First-principles data

formula	symmetry	case	method	remark	result	measured
tetragonal CsAuCl3 perovskite	I4/mmm	gap: HSE06, wavelength: 589, thickness: 30	an independent-particle absorption spectrum (r2SCAN, shifted to HSE06's gap)	on HSE06's gap	absorption coefficient at 589 nm 42.97 per μm; limiting solar efficiency of a film 30 nm thick 24.5 %; refractive index at 589 nm 2.55; birefringence at 589 nm 0.947	-
RbCu2TaS4 (rubidium copper tantalum sulfide)	Pbcm	-	r2SCAN with independent particles and HSE06's gap	-	absorption coefficient at 589 nm 0.00 per μm	-
VBO4	I41/amd	-	an independent-particle absorption spectrum (r2SCAN, shifted to HSE06's gap)	-	absorption coefficient at 589 nm 0.00 per μm; birefringence at 589 nm 0.010; calculated height of the onset of absorption above the band gap 0.21 eV	-
CsInTe2 (cesium indium telluride)	I4/mcm	gap: HSE06, wavelength: 589, thickness: 500	an independent-particle absorption spectrum (r2SCAN+rVV10, shifted to HSE06's gap)	on HSE06's gap	absorption coefficient at 589 nm 0.00 per μm; limiting solar efficiency of a film 500 nm thick 5.8 %; refractive index at 589 nm 2.76; birefringence at 589 nm 0.302	-
Mg3CaSiN4	I41/a	-	r2SCAN with independent particles and HSE06's gap	-	absorption coefficient at 589 nm 0.00 per μm	-
ZrHg3Te2Br6	C2/c	-	r2SCAN+rVV10 with independent particles and HSE06's gap	-	absorption coefficient at 589 nm 0.00 per μm	-
KAuTe (potassium gold telluride)	Pmma	gap: HSE06, wavelength: 589, thickness: 500	an independent-particle absorption spectrum (r2SCAN+rVV10, shifted to HSE06's gap)	on HSE06's gap	absorption coefficient at 589 nm 0.00 per μm; limiting solar efficiency of a film 500 nm thick 2.6 %; refractive index at 589 nm 2.65; birefringence at 589 nm 0.974	-
KBr2F	Pmc21	gap: HSE06, wavelength: 589, thickness: 500	r2SCAN with independent particles and HSE06's gap	-	absorption coefficient at 589 nm 0.00 per μm; limiting solar efficiency of a film 500 nm thick 0.5 %; electronic permittivity by independent particles 3.20; Abbe number 16.3	-
Ba15Be4O12Te7	P-3m1	-	r2SCAN with independent particles and HSE06's gap	-	absorption coefficient at 589 nm 0.00 per μm	-
NbOBr2	P2	gap: HSE06, wavelength: 589, thickness: 500	r2SCAN with independent particles and HSE06's gap	-	absorption coefficient at 589 nm 0.72 per μm; limiting solar efficiency of a film 500 nm thick 10.1 %; electronic permittivity by independent particles 5.15	-
CsSbF6 (cesium hexafluoroantimonate)	R-3	gap: HSE06, wavelength: 589, thickness: 500	an independent-particle absorption spectrum (r2SCAN, shifted to HSE06's gap)	on HSE06's gap	absorption coefficient at 589 nm 0.00 per μm; limiting solar efficiency of a film 500 nm thick 0.0 %; refractive index at 589 nm 1.45; birefringence at 589 nm 0.008; Abbe number 89.5	refractive index = 1.4 (powder, at 589 nm, in the basal plane, grain immersion in white light)
InBr2	Pnna	-	r2SCAN+rVV10 with independent particles and HSE06's gap	-	absorption coefficient at 589 nm 0.00 per μm	-